According to GW (G₀W₀@PBE), Ga4PAs3 (space group P3m1) (at 6 GPa) has a calculated band gap of 1.45 eV. Measurements on Ga4PAs3 (alloy, F-43m) find a band gap of 1.72 eV (film, photoluminescence).

According to LAK, a freestanding sheet of HfZrS<sub>4</sub> has an electron affinity of 5.14 eV.

At the PET-OMat-S (machine-learned potential) level, Al<sub>2</sub>BN<sub>3</sub> (space group P6<sub>3</sub>mc) shows an energy of formation of -1.10 eV/atom.

At the DFT (r2SCAN) level, Hf2Zr3O10 (space group I4/mmm) (+2% biaxial strain in the (001) plane) shows a mean electron mass of 0.81 m_e.

At the DFT (PBEsol) level, WMo<sub>2</sub>CrN<sub>4</sub> (space group P3m1) (ε_[0001] = -3%, uniaxial) shows a lattice constant a of 2.817 Å, a lattice constant c of 10.80 Å, a density of 10.83 g/cm³, a mean distance to the nearest neighbour of 2.088 Å, a shortest distance from Cr to its first shell of neighbours of 2.024 Å and a longest distance from Cr to its first shell of neighbours of 2.042 Å.

At the PET-OMat-S+D3(BJ) (machine-learned potential) level, indium fluoride (InF<sub>3</sub>) (space group R-3c) shows a shear modulus (Hill average) of 21.25 GPa, a Young's modulus (Hill average) of 49.44 GPa, an elastic constant C11 of 44.47 GPa, an elastic constant C12 of -2.39 GPa, an elastic constant C13 of 24.95 GPa and an elastic constant C33 of 70.66 GPa.

According to DFT (PBEsol), CuMn<sub>2</sub>BiSe<sub>4</sub> (space group Cm) ([010] axis strained by +2%, remaining dimensions unchanged) has a mean electron mass of 0.92 m_e.

At the AM05 level, antifluorite Mg2Ge (space group Fm-3m) (remark: doubtful: the gap is so narrow that the bands may be crossed or inverted) shows a calculated band gap of 0.07 eV. Measurements on it find a band gap of 0.57 eV.